At the GGA-PBEsol level, Fe7Al2 (P-3m1, #164) (at 5 GPa) shows a D(E) averaged from about 0.2 eV below to about 0.2 eV above E_F of 0.899 states/eV per atom, a DOS spin polarization near E_F of -14.70 %, a maximum local spin moment of 2.216 μ_B, a magneto-crystalline anisotropy energy per atom (positive values indicate an easy axis) of 0.010 meV/atom, a magnetocrystalline anisotropy energy density (positive for an easy axis) of 0.151 MJ/m³ and a M_orb for the most magnetic atomic species of 0.046 μ_B.
According to HSE, ordered Ga0.2Al0.8N (I4/m, #87) (-4.5% uniaxial strain along [100]) has a computed E_g^dir of 5.455 eV, an orientationally averaged effective hole mass (harmonic average) of 0.567 m₀, a strain energy of 24.80 meV/atom and a uniaxial stress σ (positive in tension) of -22.28 GPa.
At the GGA-PBEsol level, pyrochlore-type La2Zr2O7 (-2% biaxial strain in the (001) plane) shows an orientationally averaged effective hole mass (harmonic average) of 0.801 m₀, a strain energy of 10.84 meV/atom and an average in-plane normal stress (+ tensile, − compressive) of -6.287 GPa.
According to PET-OMat-S (machine-learned potential), Co3Pt2Si5 (P4/mmm) has a lowest zone-center optical phonon frequency (negative if imaginary) of -56.88 cm⁻¹.
At the SevenNet-l3i5+D3(BJ) (machine-learned potential) level, C18H15IF3NO (P1, #1) shows a bulk elastic modulus of 11 GPa.
According to r²SCAN, V2WCr2 (R-3m, #166) has a ρ_calc of 9.980 g/cm3, a mean distance to the closest neighbouring atom of 2.547 angstrom, a unit-cell edge length a of 4.171 angstrom, a lattice parameter c of 12.91 angstrom and an average distance from the Cr site to its 8 nearest neighbors of 2.559 angstrom.
At the HSE06+D3(BJ) level, C6H2B2Cl2Se4 (P-1, #2) shows a computed VBM–CBM gap of 3.91 eV.
At the r²SCAN level, Hf2Ta3Si4 (P21/c, #14) shows a computed VBM–CBM gap of 0.00 eV.
At the GGA-PBEsol level, Fe8Pt6CoPd (P-1, #2) (at 20 GPa) shows a D(E) averaged from about 0.4 eV below to about 0.4 eV above E_F of 0.931 states/eV per atom, a DOS spin polarization near E_F of -4.69 % and a maximum local spin moment of 2.734 μ_B.
At the HSE level, TlHF2 (P63/mmc) shows a volume of 20.4 Å³/atom.
At the WC level, PbSiO3 (Pm-3m, #221) shows an orientationally averaged effective hole mass (harmonic average) of 0.466 m₀.
According to vdW-DF3-opt1, Ba2Ti2SnO8 (C2/m, #12) has a volume of 15.1 Å³/atom.
According to r²SCAN, Zr2VCo2Cu (P-1, #2) has a D(E) averaged from about 0.4 eV below to about 0.4 eV above E_F of 1.003 states/eV per atom and a total-energy difference E − E(ordered C2/m) of 0.042 meV/atom.
At the r2SCAN-L level, HfTaSi2C4 (P3m1) shows a volume of 12.7 Å³/atom.
Experimentally, unstrained LaCuO2 (R-3m) has a volume of 18.10 Å³/atom (diffraction). According to PBEsol+D3(BJ)-ATM, delafossite LaCuO2 (R-3m) (+0.8% biaxial strain in the (10-10) plane) has a volume of 17.5 Å³/atom.
At the B1WC level, C26H16O2 (P21/c, #14) shows a computed VBM–CBM gap of 2.68 eV.